First-principles data

SnCdAg2Se2S2 in Pm by hybrid DFT (HSE06) → computed lowest direct bandgap 0.52 eV
Bi2HgO2S2 in P-4m2 by hybrid DFT (HSE06) → computed lowest direct bandgap 2.24 eV
W4Cu2O13 in P1 by DFT (r2SCAN) → computed lowest direct bandgap 0.95 eV
LuCs3H6 in P-1 by hybrid DFT (HSE06) → computed lowest direct bandgap 3.84 eV, computed band gap with SOC 3.66 eV, crystallographic density D_x 3.95 g/cm3, decomposition energy ΔE_d (compound minus competing phases) 48 meV/atom
Hf2LiN3 in C2/m by hybrid DFT (HSE06) → computed lowest direct bandgap 1.91 eV, computed band gap with SOC 1.50 eV
Ga2AgLiO4 in P-3m1 by hybrid DFT (HSE06) → computed lowest direct bandgap 4.20 eV, computed band gap with SOC 2.97 eV
InGaAs2 in Pmn21 by hybrid DFT (HSE06) → computed lowest direct bandgap 0.69 eV, computed band gap with SOC 0.62 eV; vs experimental value: Ga0.5In0.5As (alloy): band gap = 0.8 eV (polycrystal, 100 K, direct, n = 5e16 to 2.5e18 cm-3, photoconductivity); Ga0.5In0.5As (alloy, F-43m): band gap = 0.72 eV (polycrystal, 300 K, direct, n = 5e16 to 2.5e18 cm-3, photoconductivity)
ZnTe in P42/mnm by hybrid DFT (HSE06) → computed lowest direct bandgap 2.41 eV; vs experimental value: ZnTe (F-43m): band gap = 2.39 eV (2 K)
GaSiTe in P-3m1 by hybrid DFT (HSE06) → computed lowest direct bandgap 1.69 eV, computed band gap with SOC 1.19 eV
Sn4Rh2MnRb3O14 in P-1 by hybrid DFT (HSE06) → computed lowest direct bandgap 3.05 eV
Rb4LiSc2CuP4 in Pmm2 by hybrid DFT (HSE06) → computed lowest direct bandgap 1.76 eV, computed band gap with SOC 1.49 eV
ZnCu2O2 in P3_121 by hybrid DFT (HSE06) → computed lowest direct bandgap 2.16 eV
Zn4GeTe5 in P3m1 by hybrid DFT (HSE06) → computed lowest direct bandgap 1.64 eV
GaLa2KSe5 in I4/mcm by hybrid DFT (HSE06) → computed lowest direct bandgap 1.20 eV, computed band gap with SOC 1.20 eV, crystallographic density D_x 5.18 g/cm3, decomposition energy ΔE_d (compound minus competing phases) 73 meV/atom
Y2WO6 (yttrium oxytungstate) in P2_12_12_1 by hybrid DFT (HSE06) → computed lowest direct bandgap 5.02 eV, computed band gap with SOC 4.94 eV
GaZn2PN4 in P2_1 by hybrid DFT (HSE06) → computed lowest direct bandgap 4.17 eV, computed band gap with SOC 3.93 eV
RbSbS3 in Pbcm by hybrid DFT (HSE06) → computed lowest direct bandgap 2.09 eV, computed band gap with SOC 2.09 eV
SnSiO3 in P2/c by DFT (r2SCAN) → computed lowest direct bandgap 2.83 eV
Al4Zn4Mg3Cu5LiSe16 in P1 by hybrid DFT (HSE06) → computed lowest direct bandgap 1.64 eV
Mg2InPSe2 in Imm2 by hybrid DFT (HSE06) → computed lowest direct bandgap 2.65 eV
SnGa2BeAs4 in I-4 by hybrid DFT (HSE06) → computed lowest direct bandgap 1.43 eV
Li3NbO4 (lithium orthoniobate) in Pnma by hybrid DFT (HSE06) → computed lowest direct bandgap 6.90 eV, computed band gap with SOC 6.87 eV
Hg2GeTe2Se2 in C2 by hybrid DFT (HSE06) → computed lowest direct bandgap 0.73 eV
GaZnCuSrS4 in I-4 by hybrid DFT (HSE06) → computed lowest direct bandgap 2.74 eV